We ran HSE06 on delafossite CuInO2 (R-3m, #166) and found that its theoretical smallest direct gap is 2.638 eV.

When the gold aluminum gallium oxide Au2AlGaO4 (R-3m, #166) (lattice parameters set to Ag2AlGaO4 values) is calculated with HSE12s, the theoretical smallest direct gap is 2.728 eV, the polycrystalline shear modulus in the Voigt-Reuss-Hill approximation is 75.25 GPa, the E_VRH is 200.1 GPa, the elastic constant C11 is 317.2 GPa, the elastic constant C12 is 113.4 GPa and the elastic constant C13 is 105.1 GPa.

We ran HSE06+D3 on H6SeSBr2 (R3m) (+1% biaxial strain in the (0001) plane) and found that its theoretical smallest direct gap is 5.520 eV.

We ran HSE06@PBE on Sn5Ge3O8 (P4mm) and found that its theoretical smallest direct gap is 2.069 eV.

When the tantalum oxide Ta2O5 (C2/m, #12) (+2.4% strain along [001], no Poisson relaxation) is calculated with GW (G0W0 from HSE06), the theoretical smallest direct gap is 5.772 eV. Experiment gives unstrained Ta2O5 (Amm2) a band gap of 4.0 eV (powder, diffuse reflectance).

We ran r²SCAN50 on PtZr3S6Se2 (R-3m) (+0.8% uniaxial strain along [0001]) and found that its theoretical smallest direct gap is 3.498 eV.

When AgCuZnSiTe4 (I-4, #82) is calculated with CAM-B3LYP, the theoretical smallest direct gap is 3.357 eV.

We ran DSH on the strontium palladium hydride Sr2PdH4 (I4/mmm, #139) and found that its theoretical smallest direct gap is 2.282 eV.

When Mg2RuH6 (Fm-3m) (+2% uniaxial strain along [111]) is calculated with vdW-DF3-opt1, the theoretical smallest direct gap is 3.087 eV.

When the lithium tin bromide Li2SnBr6 (P-31m, #162) is calculated with RS-DDH, the theoretical smallest direct gap is 3.474 eV.

When In3GaAl4SbAs7 (Pm, #6) (under biaxial strain of +1.2% in the (100) plane) is calculated with HLE17, the theoretical smallest direct gap is 0.190 eV.

When BeSe (P63/mmc) (at 2 GPa) is calculated with GW (G0W0 from r²SCAN), the theoretical smallest direct gap is 3.487 eV. In experiments on BeSe (zincblende, F-43m) at ambient pressure, the smallest direct gap is 5.5 eV (direct gap at zone centre).

We ran PBEsol on the potassium silver mercury sulfide KAgHgS2 (C2/m, #12) (under biaxial strain of +3% in the (010) plane) and found that its theoretical smallest direct gap is 0.324 eV.

When C4H7BrINS2 (Cc) is calculated with HSE06, the theoretical smallest direct gap is 3.669 eV.

We ran DSH on the lead zirconium oxide Pb2ZrO4 (I4/mmm, #139) and found that its theoretical smallest direct gap is 3.145 eV.

We ran TASK on Ga3Se2S (P3m1) (-1.5% biaxial strain in the (0001) plane) and found that its theoretical smallest direct gap is 2.651 eV.

We ran HSE06 on Y3LuC3 (Cc) (on the lattice of LuSc3C3) and found that its theoretical smallest direct gap is 0.322 eV and its direction-averaged hole mass mh (harmonic mean) is 0.090 m_0.

We ran HSE06 on Ca2CdPBi (Cmc2_1, #36) (under uniaxial strain of -2.25% in the [100] direction) and found that its theoretical smallest direct gap is 0.644 eV, its elastic strain energy is 3.871 meV per atom and its uniaxial tensile stress (negative in compression) is -1.964 GPa.

When Al2SbP (I-42d, #122) (pressurized to 2 GPa) is calculated with WC, the theoretical smallest direct gap is 0.695 eV.

We ran RS-DDH on LiBiO3 (R3c) and found that its theoretical smallest direct gap is 1.999 eV. When LiBiO3 (Pccn) is measured, the optical gap is 1.8 eV (diffuse reflectance).

When Ba2Bi2O5 (P21/c) (+1.5% uniaxial strain along [010], other dimensions held) is calculated with r²SCANh, the theoretical smallest direct gap is 3.037 eV.

We ran HISS+SOC on AlPSSe3 (P1, #1) and found that its theoretical smallest direct gap is 3.238 eV.

We ran MN12-SX on the calcium sulfide CaS2 (Pna2_1, #33) and found that its theoretical smallest direct gap is 3.434 eV.

We ran HSE06 on Mg2Cd3S3Se2 (Imm2, #44) (under uniaxial strain of -1% in the [001] direction) and found that its theoretical smallest direct gap is 2.389 eV, its elastic strain energy is 0.174 meV per atom and its uniaxial tensile stress (negative in compression) is -0.272 GPa.

We ran BLYP on MgAlGaHfO6 (R3) and found that its theoretical smallest direct gap is 4.745 eV.

We ran HSE06 on In4AlAs2Sb3 (Imm2, #44) and found that its theoretical smallest direct gap is 0.466 eV.

We ran WC on Al6NP4As (P3m1, #156) and found that its theoretical smallest direct gap is 0.292 eV.

When CsSr2BiO5 (Immm) (on the lattice of RbSr2BiO5) is calculated with GW (G0W0 from r²SCAN), the theoretical smallest direct gap is 3.344 eV.

When Al2Si4Se11 (P-1, #2) is calculated with r²SCAN+D4, the theoretical smallest direct gap is 2.063 eV.

When C5H4N2O3S2 (P-1, #2) (pressurized to 2 GPa) is calculated with HSE06+D3, the theoretical smallest direct gap is 3.267 eV.

We ran DD-PBE0 on the cesium indium cadmium chloride CsInCdCl6 (P312, #149) (lattice parameters set to CsGaCdCl6 values) and found that its theoretical smallest direct gap is 6.796 eV.

When the aluminum bismuth selenide AlBiSe (Pnma, #62) is calculated with WC, the theoretical smallest direct gap is 0.790 eV.